formula  symmetry  case  theory  remark  atomic volume [Å3/atom]  observed
tetragonal WGe₂  No. 139  -0.75% uniaxial strain along [100]  hybrid DFT (HSE06)  -  15  -
BeCN2  I-4m2  +4.5% biaxial strain in the (001) plane  optB86b-vdW  -  10  -
rhombohedral Tl₂SrPbBr₆  No. 146  -  SevenNet-l3i5 (machine-learned potential)  -  41  -
trigonal BaCaAg₂As₂  No. 164  +2% biaxial strain in the (11-20) plane  optB88-vdW  -  26  -
hexagonal YZrCu₂Sn₂  No. 187  -  hybrid DFT (HSE06)  -  20  -
MgCd2WN4  I-42m  -  DFT (PBEsol)  -  14  -
cubic Rb₄ClBr₃  No. 221  -  hybrid DFT (HSE06)  -  41  -
tetragonal NiCu₄  No. 87  -  r²SCAN+rVV10  -  11  -
monoclinic WTaGeSi₃  No. 8  -  DFT (r2SCAN)  -  14  -
rhombohedral SrZnO₂  No. 166  -  rigid-ion Morse (force field)  doubtful: it relaxed to a cell whose proportions differ from the given one's by over 8%  20  SrZnO2 (Pnma): volume = 13.90 Å³/atom (diffraction)
SiGe  R-3m  -  DFT (PBEsol)  -  21  -
orthorhombic TaNbRu₃  No. 63  -  DFT-LDA  -  15  -